How well do first-principles methods describe SrPtAs (P63/mmc)?

Band gap
- calculated, PBEsol: 0.00 eV
- calculated, AM05: 0.00 eV
- calculated, HSE06: 0.00 eV
- calculated, GAM: 0.00 eV
- calculated, HSE12s: 0.00 eV
- calculated, SCAN: 0.00 eV
- calculated, r2SCAN+rVV10: 0.00 eV
- calculated, PBE: 0.00 eV
- calculated, OFR2: 0.00 eV
- calculated, rSCAN: 0.00 eV
- calculated, RPBE: 0.00 eV
- calculated, LDA: 0.00 eV
- calculated, optB88-vdW: 0.00 eV
- calculated, r2SCAN: 0.00 eV
- experiment: 0 eV (a metal, no gap)

Debye temperature
- calculated, r2SCAN: 235 K
- experiment: 241 K (calorimetric, low-temperature heat capacity)
- experiment: 208 K (calorimetric, low-temperature heat capacity)

Lattice constant c
- calculated, LDA: 8.775 Å
- calculated, r2SCAN: 9.048 Å
- calculated, PBE: 9.099 Å
- experiment: 8.951 Å (single crystal, 298 K, single-crystal X-ray diffraction)
- experiment: 8.989 Å (powder X-ray diffraction)

Lattice constant a
- calculated, r2SCAN: 4.261 Å
- calculated, LDA: 4.213 Å
- calculated, PBE: 4.295 Å
- experiment: 4.246 Å (modified Ni2In type)
- experiment: 4.245 Å (single crystal, 298 K, single-crystal X-ray diffraction)

Superconducting temperature
- calculated, anisotropic Eliashberg theory in PBEsol: 4.5 K
- calculated, isotropic Eliashberg theory in PBEsol: 4.2 K
- calculated, r2SCAN: 4.1 K
- calculated, PBEsol + SOC: 3.2 K
- calculated, PBEsol + SOC, by Allen and Dynes formula: 3.5 K
- calculated, PBEsol + SOC, by McMillan's formula: 3.4 K
- calculated, r2SCAN, by McMillan's formula: 4.3 K
- calculated, r2SCAN, by Allen and Dynes formula: 4.4 K
- experiment: 2.4 K (by magnetisation, on a polycrystal)